Compound, Space group, System, Theory, Remark, Result, experiment
hexagonal iron selenide FeSe, "P63/mmc, no. 194", -, LDA, -, "near-Fermi-level density of states (DOS, window half-width ≈ 0.2 eV) 1.143 states/eV per atom; mean Fermi speed 2.529 10⁵ m/s; spin polarization near the Fermi level -39.76 %; highest spin moment of any atom 1.765 μ_B", -
tetragonal Al, "I41/amd, no. 141", -, LDA, -, "near-Fermi-level density of states (DOS, window half-width ≈ 0.2 eV) 0.488 states/eV per atom; mean Fermi speed 13.83 10⁵ m/s; unscreened plasma energy averaged over polarisation directions 12.53 eV; Drude plasma frequency for light polarized in the basal plane 12.12 eV; intraband plasma energy for polarisation parallel to the c axis 13.29 eV; (ρλ)_avg over directions 4.796 10⁻¹⁶ Ω m²", "Al (Fm-3m): plasma energy 14.8 eV, plasma energy 12.3 eV (Drude fit to optical data), plasma energy 14.98 eV, product of resistivity and mean free path 7.6 10⁻¹⁶ Ω m² (single crystal, by Fuchs' model, residual resistivity against thickness)"
tetragonal intermetallic AuNi6Al, "P4/mmm, no. 123", -, PBEsol, -, "near-Fermi-level density of states (DOS, window half-width ≈ 0.2 eV) 1.154 states/eV per atom; spin polarization near the Fermi level -46.78 %; highest spin moment of any atom 0.386 μ_B", -
rhombohedral ordered Na0.5Li0.5NbSe3, "R32, no. 155", at a pressure of 6 GPa, PBE, doubtful, "near-Fermi-level density of states (DOS, window half-width ≈ 0.2 eV) 0.187 states/eV per atom", -
orthorhombic tungsten vanadium carbide WVC2, "Pmm2, no. 25", +3% isotropic strain within the (001) plane, optB88-vdW, -, "near-Fermi-level density of states (DOS, window half-width ≈ 0.2 eV) 0.765 states/eV per atom; mean Fermi speed 2.925 10⁵ m/s; strain energy 36.47 meV atom⁻¹; average in-plane stress (tensile positive) 18.49 GPa", -
tetragonal ordered Al0.5In0.5, "P4/mmm, no. 123", [001] axis strained uniaxially by +3%, PBE, -, "near-Fermi-level density of states (DOS, window half-width ≈ 0.2 eV) 0.462 states/eV per atom; mean Fermi speed 13.62 10⁵ m/s; σ_uniaxial (tensile > 0) 1.289 GPa", -
rhombohedral ordered InSb0.8As0.2, "R3m, no. 160", [0001] axis strained uniaxially by +1.5%, PBEsol, -, "near-Fermi-level density of states (DOS, window half-width ≈ 0.2 eV) 0.034 states/eV per atom; strain energy 1.581 meV atom⁻¹; σ_uniaxial (tensile > 0) 1.047 GPa", -
TiSnSSe3, -, "2D sheet, uniaxial strain of +3% parallel to the shortest primitive vector", r2SCAN, -, "near-Fermi-level density of states (DOS, window half-width ≈ 0.2 eV) 0.184 states/eV per atom; strain energy 5.266 meV atom⁻¹; uniaxial membrane stress (negative in compression) 1.429 N/m", -
hexagonal ordered Zr0.5Ti0.5Ge, "P-6m2, no. 187", -, LDA, -, "near-Fermi-level density of states (DOS, window half-width ≈ 0.2 eV) 0.205 states/eV per atom; mean Fermi speed 3.910 10⁵ m/s", -
orthorhombic ordered W0.5Mo0.5, "Cmmm, no. 65", -, r2SCAN, -, "near-Fermi-level density of states (DOS, window half-width ≈ 0.2 eV) 0.486 states/eV per atom", -
orthorhombic intermetallic TiNbCu2, "Pmm2, no. 25", at a pressure of 2 GPa, r2SCAN, -, "near-Fermi-level density of states (DOS, window half-width ≈ 0.2 eV) 0.671 states/eV per atom; mean Fermi speed 3.998 10⁵ m/s", -
Mn2RhCoGe2, P-6m2, -, LDA, -, "near-Fermi-level density of states (DOS, window half-width ≈ 0.2 eV) 0.752 states/eV per atom; spin polarization near the Fermi level -7.66 %; highest spin moment of any atom 2.472 μ_B", -